[DFT-PBEsol] titanium tribromide (TiBr₃), two-dimensional crystal, +0.75% uniaxial strain along the shortest lattice vector: DOS within ~0.2 eV of E_F = 0.542 states/eV per atom, spin polarization P close to the Fermi level = 99.84 %, maximum local spin moment = 0.779 μ_B, strain energy E_s = 0.232 meV per atom, σ_2D (uniaxial, tensile positive) = 0.212 N/m
[DFT (LDA)] NbTaCSi (R3m), fixed ZrTaCSi cell: calculated bandgap = 0.00 eV
[DFT-PBE] HfZrMo₄ (F4̄3m), uniaxial [001] strain of -1%: mass per unit volume = 9.955 g/cm3, average nearest-neighbor distance = 2.824 Å, shortest Hf nearest-neighbour distance = 3.123 Å, longest Hf–neighbour distance in the first coordination sphere = 3.284 Å, mean lateral strain ε_lat = 0.371 %
[DFT-PBE] Hg₂CuP (Cmcm) (remark: doubtful): DOS within ~0.2 eV of E_F = 0.343 states/eV per atom
[PET-MAD-S 1.6 (machine-learned potential)] HfNbTi₂Si₄ (Pmm2), at 6 gigapascals (remark: doubtful: the cell's symmetry or starting geometry may have kept it from a lower structure): average volume per atom = 14.9 Å3/atom
[SevenNet-l3i5 (machine-learned potential)] LiLu₂Pt (Fm3̄m), uniaxial [001] strain of +1.6%: average volume per atom = 20.5 Å3/atom
[DFT-PBE] InGa₅Al₂P₈ (Cm): heat of formation = -0.43 eV atom⁻¹
[DFT (LDA)] PdNi₃Si₄ (Pm): DOS within ~0.2 eV of E_F = 0.260 states/eV per atom
[DFT (r2SCAN)] Ti₃Ta₂Co₄Cu (P4mm), fixed Ti₃Ta₂Ru₄Cu cell: calculated bandgap = 0.00 eV
[hybrid DFT (HSE06)] InGaAl₂P₄ (R3m), -1% (0001) biaxial strain: calculated smallest valence-to-conduction band gap at the same k-point = 2.307 eV
[DFT-PBE] ScCrMn (Amm2): net magnetization = 0.00 μB per atom
[DFT-PBEsol] SiGe (P6₃/mmc), uniaxial [112̄0] strain of +1.2%: c-axis length = 12.81 Å, mass per unit volume = 3.879 g/cm3, average nearest-neighbor distance = 2.374 Å, shortest Ge nearest-neighbour distance = 2.404 Å, longest Ge–neighbour distance in the first coordination sphere = 2.477 Å, mean lateral strain ε_lat = -0.242 %
[PET-OMat-S (machine-learned potential)] VFe2Al (Fm-3m): incompressibility = 216 GPa
[DFT-PBE] germanium-IV: average volume per atom = 22.0 Å3/atom; vs experiment: Ge (Fd-3m): volume = 22.63 Å³/atom (298 K, diffraction)
[PBEsol+D3(BJ)] BaAlSiH (P3m1), +3% (101̄0) biaxial strain: calculated smallest valence-to-conduction band gap at the same k-point = 0.991 eV
[WC] Zn₂GaAl₃O₈ (R3̄m) (remark: doubtful): hole eff. mass (directional harmonic avg.) = 1.357 m0
[DFT (LDA)] H₄NF (P6₃mc) (remark: without LO-TO splitting): top zone-centre optical mode = 3058 1/cm; vs experiment: highest zone-centre phonon = 2876 cm⁻¹ (powder, Raman spectroscopy)
[vdW-DF-C09] Fe₄CoNi (Pm), under +6.75% shear between [100] and [010]: net magnetization = 2.04 μB per atom
[PET-MAD-S 1.6 (machine-learned potential)] Al₅InN₆ (C2/m): heat of formation = -1.13 eV atom⁻¹
[BLYP] wolframite nickel tungstate, uniaxial [100] strain of -2.4%: net magnetization = 0.33 μB per atom
[DFT (r2SCAN)] TlFeO₃ (R3̄c) (remark: doubtful): average volume per atom = 11.7 Å3/atom; vs experiment: TlFeO3 (Pnma): volume = 11.28 Å³/atom (diffraction)
[DFT-PBEsol] AuSbSSe (R3m), at 2 gigapascals (remark: doubtful): average electron effective mass = 0.20 m0
[PET-MAD-S 1.6 (machine-learned potential)] Ge₄Se₃S (Cmc2₁) (remark: doubtful: it includes the strain energy of another functional's geometry): relative energy E_rel (reference: Pm ordering) = -0.443 meV per atom
[DFT-PBE] Ag₂In (P6₃/mmc) (remark: doubtful: it includes the strain energy of another functional's geometry): heat of formation = 0.02 eV atom⁻¹
[DFT (r2SCAN)] NaLiMg2F6 (Amm2), +2% biaxial strain in the (100) plane, other dimensions held: average nearest-neighbor distance = 2.011 Å, shortest Li nearest-neighbour distance = 1.979 Å, longest Li–neighbour distance in the first coordination sphere = 1.979 Å
[DFT (LDA)] MgZnO₂ (P3m1), -3% (0001) biaxial strain: hole eff. mass (directional harmonic avg.) = 0.980 m0, strain energy E_s = 15.07 meV per atom, average in-plane normal stress (+ tensile, − compressive) = -7.083 GPa
[DFT-PBE] Tl₃Al (P6̄m2): mass per unit volume = 9.484 g/cm3, average nearest-neighbor distance = 3.217 Å, lattice constant a = 3.436 Å, c-axis length = 10.96 Å, mean distance between the thallium site and the 12 closest atoms = 3.453 Å
[DFT-PBEsol] Na2SO (P31m): calculated smallest valence-to-conduction band gap at the same k-point = 1.457 eV
[DFT-PBE] HgIn₂As₂Br₂ (C2), under +3.38% shear between [001] and [010]: calculated bandgap = 1.25 eV
[PBE+D4] Zn₄Te₂SSe (C2), atomic ordering with C2 symmetry (remark: doubtful: it includes the strain energy of another functional's geometry): relative energy E_rel (reference: Amm2 ordering) = -2.572 meV per atom
[rev-vdW-DF2] BN (P-6m2): lattice constant a = 2.511 Å, c-axis length = 6.477 Å, mass per unit volume = 2.331 g/cm3, average nearest-neighbor distance = 1.449 Å, shortest B nearest-neighbour distance = 1.449 Å, longest B–neighbour distance in the first coordination sphere = 1.449 Å; vs experiment: a = 2.504, c = 6.674 Å (α-BN, graphite type); BN (zincblende, F-43m): density = 3.45 g/cm³ (298 K)
[CHGNet 0.3.0 (machine-learned potential)] aluminum arsenide (AlAs), uniaxial [001] strain of -1.2%: average volume per atom = 23.5 Å3/atom; vs experiment: unstrained AlAs (F-43m): volume = 22.67 Å³/atom (diffraction)